DFT results

Task: estimate the HSE06 result for CsK2At3 (space group P-3m1, #164).
Answer: a 5.323 Å, lattice parameter c 13.13 Å, calculated density 4.335 g/cm^3, avg. NN distance rNN 3.734 Å and average distance from K to its 6 nearest neighbors 3.694 Å

Task: estimate the PET-OMat-S+D3(BJ) (machine-learned potential) result for BeZnTe2 (space group I-42d).
Answer: K0 54 GPa

Task: estimate the HISS+SOC result for CdPb2Se3 (space group P-3m1, #164).
Answer: conduction-band effective mass 0.16 m_e

Q: What does PBEsol give for Na2RuBr6 (space group Fm-3m, #225)?
A: The formation energy from the elements is -0.90 eV per atom.

Q: What does PBEsol give for CsYIn2Br6 (space group R3)?
A: The one-third of the trace of the high-frequency dielectric tensor is 3.906 and the isotropically averaged refractive index n(λ → ∞) is 1.976.

Task: estimate the PBEsol+SOC result for KSc2FeO6 (space group R-3) (on the lattice of KLa2FeO6).
Answer: calculated electronic band gap 0.38 eV

Task: estimate the HISS result for Li2ZnSnSeTe3 (space group Cm, #8).
Answer: average volume per atom 29.0 Å³ per atom

Task: estimate the r²SCAN result for Ba2ZnO2Cl2 (space group C2/m, #12).
Answer: calculated density 4.510 g/cm^3, avg. NN distance rNN 2.411 Å, a 11.62 Å, b-axis length 4.163 Å, lattice parameter c 7.863 Å and β (conventional cell) 121.0 °

Q: What does r²SCAN give for SrSnV2O8 (space group P-3m1, #164) (remark: doubtful)?
A: The hole eff. mass (directional harmonic avg.) is 1.979 m_e.

Q: What does PBEsol give for Mg2ZnCd3O6 (space group P1, #1) (remark: doubtful)?
A: The low-frequency dielectric constant is 9.7.

Q: What does rVV10 give for Zr3SeTe5 (space group P3m1, #156)?
A: The formation energy from the elements is -0.92 eV per atom.

Task: estimate the PBEsol result for CaCo3B (space group Pm-3m).
Answer: K0 155 GPa

Q: What does HSE06 give for Cu3Sc3SiSe8 (space group P-4, #81)?
A: The average volume per atom is 25.1 Å³ per atom.

Task: estimate the vdW-DF2 result for zinc(II) oxide (space group I4/m, #87).
Answer: average volume per atom 15.0 Å³ per atom
In the lab, ZnO (P63mc) shows a volume of 11.90 Å³/atom (298 K, diffraction).

Task: estimate the HSE06 result for MnRuNiAl (space group F-43m) (+2.25% uniaxial strain along [001]).
Answer: average volume per atom 13.1 Å³ per atom

Q: What does HSE06 give for Cu2PS4 (space group I-42m, #121) (ε_biax = -1.2% in the (001) plane) (remark: doubtful: it relaxed to a cell whose proportions differ from the given one's by over 8%)?
A: The electronic density of states near the Fermi level (within about 0.2 eV) is 0.627 states/eV per atom, the ΔE vs. the undeformed cell is 1.043 meV per atom and the mean in-plane stress σ∥ (positive = tensile) is -0.516 GPa.

Q: What does optB88-vdW give for SnZrSSe3 (space group P3m1)?
A: The formation energy from the elements is -0.90 eV per atom.

Q: What does r²SCAN+D3(BJ) give for HBiS2 (space group C2/m, #12)?
A: The one-third of the trace of the high-frequency dielectric tensor is 9.432 and the isotropically averaged refractive index n(λ → ∞) is 3.071.

Q: What does MEAM (force field) give for niobium metal (under uniaxial strain of -0.75% in the [001] direction)?
A: The ΔE vs. the undeformed cell is 0.460 meV per atom and the σ_uniaxial (tensile > 0) is -1.087 GPa.

Task: estimate the MS-B86bl result for CsHgInBr6 (space group P312, #149).
Answer: average volume per atom 43.4 Å³ per atom

Q: What does MACE-MPA-0 (machine-learned potential) give for GaAl2B2As5 (space group R3m)?
A: The average volume per atom is 19.9 Å³ per atom.

Q: What does LDA give for D022 VAl3 (space group I4/mmm) (+1% biaxial strain in the (110) plane) (remark: without LO-TO splitting)?
A: The ω_max(Γ) is 400 cm^-1.

Task: estimate the HSE06 result for tellurium (space group P3121, #152) (under uniaxial strain of -0.5% in the [0001] direction).
Answer: calculated lowest direct band-gap energy E_dir 1.138 eV
Experimentally, unstrained Te (P3121) has a band gap of 0.34 eV (300 K).

Q: What does LDA give for ordered In0.375Ga0.625Sb (space group I-4m2, #119)?
A: The average volume per atom is 30.0 Å³ per atom.

Q: What does PBEsol give for LiPtGa2 (space group Fm-3m)?
A: The elastic stiffness constant C44 is 71.91 GPa and the Poisson's ratio from the Hill-averaged bulk and shear moduli is 0.359.

Task: estimate the HSE06+D3 result for PNO2F6 (space group C2/m, #12) (at a pressure of 2 GPa).
Answer: b-axis length 5.543 Å, lattice parameter c 4.787 Å, calculated density 2.825 g/cm^3 and avg. NN distance rNN 1.463 Å

Task: estimate the MACE-MPA-0 (machine-learned potential) result for Z phase (TaCrN) (ε_biax = +1.5% in the (001) plane).
Answer: lowest q = 0 optical phonon frequency ν_opt (minus sign if imaginary) 68.14 cm^-1

Task: estimate the SevenNet-0 (machine-learned potential) result for Cu2AlBS4 (space group I-4) (-0.8% biaxial strain in the (001) plane).
Answer: ΔE vs. the undeformed cell 0.739 meV per atom and mean in-plane stress σ∥ (positive = tensile) -0.908 GPa

Q: What does HISS give for ditantalum silicide (space group I4/mcm, #140) (under uniaxial strain of +1.2% in the [100] direction) (remark: without LO-TO splitting)?
A: The ω_max(Γ) is 455 cm^-1.

Q: What does r²SCAN give for ordered Mg0.4Cd0.6S (space group R-3m, #166) (under biaxial strain of +2% in the (10-10) plane, other dimensions fixed)?
A: The calculated lowest direct band-gap energy E_dir is 1.829 eV.

Task: estimate the PET-MAD-S 1.6 (machine-learned potential) result for W2ZnO4 (space group Fd-3m, #227).
Answer: lowest q = 0 optical phonon frequency ν_opt (minus sign if imaginary) -507.7 cm^-1

Q: What does r²SCAN give for ordered CaSn0.5Ge0.5S2 (space group P2/m, #10)?
A: The lowest q = 0 optical phonon frequency ν_opt (minus sign if imaginary) is -83.29 cm^-1.